DFT results

| Formula | Space group | Case | observed | Method | Remark | Computed band gap [eV] |
|---|---|---|---|---|---|---|
| In2GaAlS6 | P-6m2 | at 1.5 GPa | - | RPBE | - | 0.53 |
| ordered WS₁.₇₅Se₀.₂₅ | No. 6 | (001) biaxial strain, ε = -2.4% | - | HSE06@PBE | - | 1.38 |
| germanium selenide (GeSe) | - | atomically thin sheet | - | HSE06@PBE | - | 1.25 |
| LuNaO2 | R-3m | at 1.5 GPa | - | HSEsol | - | 2.99 |
| HfPbSi₂N₄O₂ | No. 1 | - | - | HSE06@PBE | - | 2.64 |
| ordered Sn₀.₂₅Si₁.₇₅GeC | No. 156 | P = 20 GPa | - | optB88-vdW | - | 0.00 |
| ZrWCB | No. 160 | under +1.5% shear between [0001] and [1-100] | - | rev-vdW-DF2 | - | 0.00 |
| Pb2ZrHfSe6 | Cm | - | - | GW (G0W0@PBE) | - | 1.71 |
| Ca₂TiRuO₆ | No. 87 | - | - | r2SCAN | - | 0.00 |
| Y₄S₅O | No. 8 | keeping the La₄S₅O lattice | - | HSE06@PBE | - | 3.27 |
| LiCaSb | No. 129 | under biaxial strain of +3% in the (001) plane, other dimensions fixed | - | HSE06 | - | 1.58 |
| ordered In₀.₅Ga₀.₂₅Al₀.₂₅As | No. 42 | - | - | PBE0 | - | 1.56 |
| 2H-ScCuO₂ | No. 194 | (0001) biaxial strain, ε = -1.6% | unstrained ScCuO2 (phase not stated): band gap = 3.5 eV | HSE06 | doubtful: the step to a band edge, which was taken from another method's bands, may not hold here | 3.77 |
| Mn₂NCl | No. 166 | - | - | HSEsol | not the ground state | 0.00 |
| ordered AlP₀.₂₅As₀.₅Sb₀.₂₅ | No. 6 | - | - | HSE06 | - | 1.39 |
| Al₆N₅As | No. 6 | - | - | HSE06 | - | 0.00 |
| NbOS | No. 65 | P = 9 GPa | - | r2SCAN | - | 0.00 |
| Sc2InAlN4 | P2/m | -3% biaxial strain in the (010) plane, other dimensions held | - | PBE | - | 1.35 |
| Y2GaN3 | I4/mmm | on the lattice of Y2InN3 | - | PBE0@PBE | - | 2.17 |
| Ge₂N₂O | No. 36 | - | - | GLLB-SC | - | 4.74 |
| KAg₂PS₄ | No. 121 | P = 4 GPa | KAg2PS4 (I-42m) at ambient pressure: band gap = 2.92 eV (powder, optical absorption edge) | HSE06@PBE | - | 2.18 |
| Ni2GeSi | P21 | +1.2% biaxial strain in the (001) plane | - | LDA | - | 0.00 |
| cubic PTO | No. 221 | - | - | HSE06 | - | 2.70 |
| CaScGa8 | C2/m | +0.75% shear strain between [001] and [010] | - | PBE | - | 0.00 |
| ordered Sn₀.₅Si₀.₅S₂ | No. 5 | - | - | HSE06@PBE | - | 2.68 |
| Eu2AgCuP2 | P-6m2 | - | - | PBE | - | 0.00 |
| TaVC₂ | No. 174 | keeping the TaNbC₂ lattice | - | WC | - | 0.00 |
| ordered RbCl₀.₈I₀.₂ | No. 123 | P = 1.5 GPa | - | r2SCANh | - | 5.31 |
| ordered SnS₀.₂₅Se₀.₇₅ | No. 47 | keeping the Ge₄SSe₃ lattice | unstrained SnS0.25Se0.75 (alloy, Pnma): band gap = 0.94 eV (300 K) | PBE | - | 0.00 |
| Ag₂Ga | No. 189 | under biaxial strain of +1% in the (0001) plane, other dimensions fixed | - | PBEsol | - | 0.00 |
| MnCoPt | No. 107 | - | - | r2SCAN | - | 0.00 |
| ordered MoSe₀.₇₅Te₁.₂₅ | No. 6 | under biaxial strain of -3% in the (001) plane, other dimensions fixed | - | HSE06@PBE | - | 1.10 |